MnS (space group P63/mmc), transition: Néel by HSE06 fit to orders → mean-field T_N from exchange constants fitted to magnetic orderings in HSE06 634 K, Curie–Weiss temperature ΘCW from a spin-model fit to HSE06 energies of magnetic orders -936 K, spin-wave bandwidth (HSE06, total-energy mapping) 71 meV, spin-wave velocity vsw from exchange constants fitted to magnetic orders in HSE06 32.1 km/s; vs measured: MnS (fcc Mn sublattice, Fm-3m): Curie-Weiss temperature = -528 K
copper monoxide (CuO) (space group C2/c), transition: Néel by HSE06 fit to orders → mean-field T_N from exchange constants fitted to magnetic orderings in HSE06 256 K, Curie–Weiss temperature ΘCW from a spin-model fit to HSE06 energies of magnetic orders -124 K
CoFe3V2O10 (space group C2), transition: Néel by HSE06 fit to orders → mean-field T_N from exchange constants fitted to magnetic orderings in HSE06 430 K, Curie–Weiss temperature ΘCW from a spin-model fit to HSE06 energies of magnetic orders -204 K, spin-wave bandwidth (HSE06, total-energy mapping) 68 meV, spin-wave velocity vsw from exchange constants fitted to magnetic orders in HSE06 15.2 km/s
CuBeO2 (space group P42/mmc), transition: Néel by HSE06 fit to orders → mean-field T_N from exchange constants fitted to magnetic orderings in HSE06 59 K, Curie–Weiss temperature ΘCW from a spin-model fit to HSE06 energies of magnetic orders 14 K, spin-wave bandwidth (HSE06, total-energy mapping) 63 meV, spin-wave velocity vsw from exchange constants fitted to magnetic orders in HSE06 7.8 km/s
CsFeO2 (space group P212121), transition: Néel by HSE06 fit to orders → mean-field T_N from exchange constants fitted to magnetic orderings in HSE06 1359 K, Curie–Weiss temperature ΘCW from a spin-model fit to HSE06 energies of magnetic orders -1441 K, spin-wave bandwidth (HSE06, total-energy mapping) 139 meV, spin-wave velocity vsw from exchange constants fitted to magnetic orders in HSE06 46.6 km/s
La2AcMnPO3Te (space group P4/nmm), transition: Néel by HSE06 fit to orders → mean-field T_N from exchange constants fitted to magnetic orderings in HSE06 1165 K, Curie–Weiss temperature ΘCW from a spin-model fit to HSE06 energies of magnetic orders -2172 K, spin-wave bandwidth (HSE06, total-energy mapping) 120 meV, spin-wave velocity vsw from exchange constants fitted to magnetic orders in HSE06 33.3 km/s
Ba3SrCa4Re8O24 (space group Pmm2), transition: Néel by HSE06 fit to orders → mean-field T_N from exchange constants fitted to magnetic orderings in HSE06 1636 K, Curie–Weiss temperature ΘCW from a spin-model fit to HSE06 energies of magnetic orders -1817 K, spin-wave bandwidth (HSE06, total-energy mapping) 323 meV, spin-wave velocity vsw from exchange constants fitted to magnetic orders in HSE06 99.0 km/s
Fe2O(O2)2 (space group I422), transition: Néel by HSE06 fit to orders → mean-field T_N from exchange constants fitted to magnetic orderings in HSE06 1095 K, Curie–Weiss temperature ΘCW from a spin-model fit to HSE06 energies of magnetic orders -1287 K, spin-wave bandwidth (HSE06, total-energy mapping) 120 meV, spin-wave velocity vsw from exchange constants fitted to magnetic orders in HSE06 46.1 km/s
GaMoO3 (space group R-3), transition: Néel by HSE06 fit to orders → mean-field T_N from exchange constants fitted to magnetic orderings in HSE06 2321 K, Curie–Weiss temperature ΘCW from a spin-model fit to HSE06 energies of magnetic orders -2436 K, spin-wave bandwidth (HSE06, total-energy mapping) 396 meV, spin-wave velocity vsw from exchange constants fitted to magnetic orders in HSE06 125.5 km/s
iron orthovanadate (FeVO4) (space group Cc), transition: Néel by HSE06 fit to orders → mean-field T_N from exchange constants fitted to magnetic orderings in HSE06 410 K, Curie–Weiss temperature ΘCW from a spin-model fit to HSE06 energies of magnetic orders -475 K, spin-wave bandwidth (HSE06, total-energy mapping) 44 meV, spin-wave velocity vsw from exchange constants fitted to magnetic orders in HSE06 16.7 km/s
nickelous oxide (NiO) (space group P63/mmc), transition: Néel by HSE06 fit to orders → mean-field T_N from exchange constants fitted to magnetic orderings in HSE06 337 K, Curie–Weiss temperature ΘCW from a spin-model fit to HSE06 energies of magnetic orders -293 K, spin-wave bandwidth (HSE06, total-energy mapping) 94 meV, spin-wave velocity vsw from exchange constants fitted to magnetic orders in HSE06 28.7 km/s; vs measured: NiO (Fm-3m): Curie-Weiss temperature = -1310 K, highest magnon energy = 117 meV (roughly, at 78 K, by inelastic neutron scattering, on a crystal with four domains)
manganese(IV) oxide (MnO2) (space group I4/m), transition: Néel by HSE06 fit to orders → mean-field T_N from exchange constants fitted to magnetic orderings in HSE06 110 K, Curie–Weiss temperature ΘCW from a spin-model fit to HSE06 energies of magnetic orders -59 K, spin-wave bandwidth (HSE06, total-energy mapping) 22 meV, spin-wave velocity vsw from exchange constants fitted to magnetic orders in HSE06 4.1 km/s; vs measured: MnO2 (phase not stated): Curie-Weiss temperature = -480 K